Simulation summary

1. Ni2PbO4 [Fd-3m]: DFT-PBEsol computed electronic band gap 0.0 eV
2. Na2Li2BaP2 [R-3m]: r2SCAN+D3(BJ)-ATM computed electronic band gap 1.3 eV
3. TaNbSi4 [Cm]: HISS computed electronic band gap 0.0 eV
4. CdInGaTe2S2 [P1]: hybrid DFT (HSE06) computed electronic band gap 1.9 eV
5. InGaSTe [P-3m1], -1% biaxial strain in the (0001) plane: r2SCAN+rVV10 (remark: doubtful: the gap is so narrow that the bands may be crossed or inverted) computed electronic band gap 0.1 eV
6. calcium oxide (CaO) [Cmcm]: DFT-PBEsol computed electronic band gap 3.4 eV [observed: CaO (Fm-3m): band gap 7.0 eV]
7. ScAu [P4/nmm]: revTPSS computed electronic band gap 0.0 eV [observed: ScAu (CsCl type, Pm-3m): band gap 0 eV (a metal, no gap)]
8. YPdAl5 [P4/mmm]: hybrid DFT (HSE06) computed electronic band gap 0.0 eV
9. PdIrGeSi [Cmmm]: DFT (LDA) computed electronic band gap 0.0 eV
10. PtSi4C4Sn [P3m1]: DFT (LDA) computed electronic band gap 0.0 eV
11. TaRu4Al3 [Pmmm]: WC computed electronic band gap 0.0 eV
12. HgZn3S2Se2 [Cmm2]: evGW@r2SCAN computed electronic band gap 2.0 eV